Computed values

CsKMnH6 (F-43m) | PBE | volume: 18 A^3/atom
Rh$_2$CdGe$_3$ (Fmm2, orthorhombic) | PET-MAD-S 1.6 (machine-learned potential) | volume: 17 A^3/atom
InGa$_3$Se$_3$S (P3m1, trigonal), +1.5% isotropic strain within the (0001) plane | PET-OMAD-S+D3(BJ) (machine-learned potential) | volume: 24 A^3/atom
ScAlO3 (Cm) | PBEsol | volume: 10 A^3/atom; vs experiment: ScAlO3 (Pnma): volume = 9.30 Å³/atom (diffraction)
MnFeNi (Cm, monoclinic), uniaxial strain ε = +0.75% along [010] | PBE | volume: 11 A^3/atom
PdNiSi$_4$ (R$\bar{3}$m, rhombohedral) | WC | volume: 15 A^3/atom
Al2PAs (R3m), at 3 GPa | PBEsol | volume: 21 A^3/atom
HfTaCSi (R3m, rhombohedral), -1.2% isotropic strain within the (0001) plane | PBE | volume: 15 A^3/atom
SiC (Imm2) | non-SCC DFTB (tight binding) (remark: doubtful: it relaxed to a cell whose proportions differ from the given one's by over 8%) | volume: 11 A^3/atom; vs experiment: SiC (R3m): volume = 10.33 Å³/atom (diffraction)
C40 CrSi2 (P6222), at 3 GPa | r2SCAN | volume: 11 A^3/atom; vs experiment: CrSi2 (P6422) at ambient pressure: volume = 12.02 Å³/atom (diffraction)
TiO$_2$ (P3$_1$21, trigonal), external pressure of 5 GPa | PBE | volume: 14 A^3/atom; vs experiment: TiO2 (P42/mnm) at ambient pressure: volume = 10.39 Å³/atom (300 K, diffraction)
Ga3AlP3As (Amm2), +1.2% uniaxial strain along [100] | GFN1-xTB (tight binding) | volume: 23 A^3/atom
MoO3-II (P21/m), +1.6% uniaxial strain along [010] | rVV10 | volume: 13 A^3/atom; vs experiment: unstrained MoO3 (Pnma): volume = 12.68 Å³/atom (293 K, diffraction)
Cs$_3$As (Fm$\bar{3}$m, cubic), external pressure of 2 GPa | SevenNet-l3i5 (machine-learned potential) | volume: 40 A^3/atom; vs experiment: Cs3As (P63cm) at ambient pressure: volume = 46.77 Å³/atom (293 K, diffraction)
LaRu$_3$Si$_2$ (P6/mmm, hexagonal) | SevenNet-l3i5 (machine-learned potential) | volume: 17 A^3/atom; vs experiment: LaRu3Si2 (P63/m): volume = 16.55 Å³/atom (diffraction)
Ruddlesden-Popper Sr$_2$SnO$_4$ (I4/mmm, tetragonal) | PBE | volume: 15 A^3/atom
In$_4$Se$_3$S (P3m1, trigonal), uniaxial strain ε = +1% along [1$\bar{1}$00] | PBE+D3(BJ) | volume: 28 A^3/atom
TaWMoS$_6$ (P3m1, trigonal), -0.75% isotropic strain within the (0001) plane | r²SCAN+D3(BJ) | volume: 18 A^3/atom
HfGeTi$_2$O$_8$ (P2, monoclinic) | PBE | volume: 12 A^3/atom
TlI-type SnS, uniaxial strain ε = +0.8% along [001] | rev-vdW-DF2 | volume: 24 A^3/atom; vs experiment: unstrained SnS (Pnma): volume = 24.31 Å³/atom (diffraction)
Hf2NCl (P-6m2) | PBE | volume: 15 A^3/atom
Ag$_2$CuSn (P3m1, trigonal), external pressure of 7.5 GPa | r2SCAN | volume: 17 A^3/atom
TaMo$_3$S$_8$ (Pmm2, orthorhombic), uniaxial strain ε = -2.4% along [001] | r²SCAN+D3(BJ) | volume: 18 A^3/atom
Ge$_5$Si$_3$ (Cm, monoclinic), +3% isotropic strain within the (001) plane | GFN1-xTB (tight binding) | volume: 24 A^3/atom